First-principles data

| compound | symmetry | case | method | remark | theoretical smallest direct gap [eV] | experiment |
|---|---|---|---|---|---|---|
| alpha-MnS | Fm-3m | - | r²SCAN+rVV10 | - | 2.09 | - |
| CsCl-type TlBr | #221 | - | HSEsol | - | 2.30 | smallest direct gap 3.02 eV (CsCl structure, 4.2 K, X6+ to X6-) |
| LiEuPSe4 | Ama2 | - | HSE06+D3 | - | 1.37 | optical gap 2.0 eV (at an unstated temperature) |
| Ba2V2Te2O11 | #11 | with r2SCAN cell and atomic positions | LAK | - | 3.63 | - |
| Sr2Bi2O5 | #62 | - | r²SCAN, corrected for spin-orbit coupling | - | 2.66 | - |
| erlichmanite (OsS2) | - | with r2SCAN cell and atomic positions | r²SCANh | - | 1.07 | - |
| Sn2P2S6 | #7 | - | r²SCAN0 | it relaxed far from the starting structure | 3.82 | - |
| alpha-Mn3O4 | - | geometry: r2SCAN+U | HISS | - | 3.69 | - |
| Sr2Si5N8 | #31 | - | HSEsol | - | 4.49 | optical gap 4.4 eV (approximate, reflection spectrum) |
| orthorhombic LaRhO3 | - | with r2SCAN cell and atomic positions | HISS | - | 3.12 | band gap 1.35 eV |
| CaZn2N2 | #164 | with r2SCAN cell and atomic positions | PBE0 | - | 2.55 | band gap 1.9 eV (crystalline CaZn2N2, powder, 300 K, optical absorption) |
| Pb2V2O5(SeO3)2 | #2 | - | PBE | - | 2.52 | - |
| wurtzite-stannite Cu2CdGeS4 | Pmn21 | on the r2SCAN structure | DD-RSH-CAM with spin-orbit coupling | - | 2.23 | band gap 2.04 eV (powder, external quantum efficiency edge) |
| Tl2Hg3Te4 | #15 | structure relaxed with r2SCAN+rVV10 | r²SCANh | - | 1.43 | optical gap 0.9 eV (at an unstated temperature) |
| ferroselite (FeSe2) | - | - | HSE06+D3 | - | 2.53 | - |
| rock-salt CrN | Fm-3m | on the r2SCAN structure | LC-ωPBE | - | 6.26 | - |